Y2SSeH2 in P-3m1, neutral Se vacancy, 24-atom cell by DD-r²SCANH (remark: doubtful) → computed largest eigenvalue gap in the neighborhood of the Fermi level 1.411 eV
Pb2GeBr6 in P-31m by HSE06 → computed largest eigenvalue gap in the neighborhood of the Fermi level 2.959 eV, computed electronic gap between occupied and empty levels 2.959 eV
M-yttrium orthotantalate in C2/c by HSE06 → computed largest eigenvalue gap in the neighborhood of the Fermi level 5.563 eV, computed electronic gap between occupied and empty levels 5.563 eV [measured: optical gap 5.0 eV (single crystal, absorption edge from Tauc plots of polarized transmittance)]
ZnInAsTe in R3m by HLE16 → computed largest eigenvalue gap in the neighborhood of the Fermi level 0.715 eV, computed electronic gap between occupied and empty levels 0.715 eV
RbGeSbBr6 in P312, neutral V_Br, 27-site supercell by DD-RSH-CAM (remark: doubtful) → computed largest eigenvalue gap in the neighborhood of the Fermi level 2.328 eV
YSc4In3N8 in C2/m, neutral V_N (next to 2 In, 2 Sc and 2 Y), 32-site supercell by HSE06 → computed largest eigenvalue gap in the neighborhood of the Fermi level 0.329 eV, computed electronic gap between occupied and empty levels 0.000 eV
Mn2VPO7 in Cm, neutral native vanadium interstitial, 33-site supercell by RS-DDH (remark: doubtful: the run may have ended in a false, metastable or unconverged electronic or spin state) → computed largest eigenvalue gap in the neighborhood of the Fermi level 2.622 eV, computed electronic gap between occupied and empty levels 2.622 eV, total spin moment ms of the cell 33 Bohr magnetons
RbTbZnTe3 in Cmcm by B1WC (remark: not the ground state) → computed largest eigenvalue gap in the neighborhood of the Fermi level 1.952 eV, computed electronic gap between occupied and empty levels 1.952 eV, maximum site-projected spin moment 5.880 Bohr magnetons
Na2NiO2 in Cmc21, Co_Ni, on 1 of 6 sublattice sites by PBEsol (remark: doubtful) → computed largest eigenvalue gap in the neighborhood of the Fermi level 0.240 eV
NaMn3O6 in C2/m, P substituting for O (site 1 of 2), 1 in 18 by r2SCAN → computed largest eigenvalue gap in the neighborhood of the Fermi level 1.353 eV, computed electronic gap between occupied and empty levels 0.000 eV
K2CoS2 in Ibam by HISS (remark: not the ground state) → computed largest eigenvalue gap in the neighborhood of the Fermi level 3.477 eV, computed electronic gap between occupied and empty levels 3.477 eV, maximum site-projected spin moment 2.632 Bohr magnetons
Mg2CdSe2Te in Cm, Hg substituting for Cd, 1 in 6 by MN15 → computed largest eigenvalue gap in the neighborhood of the Fermi level 3.812 eV, computed electronic gap between occupied and empty levels 3.812 eV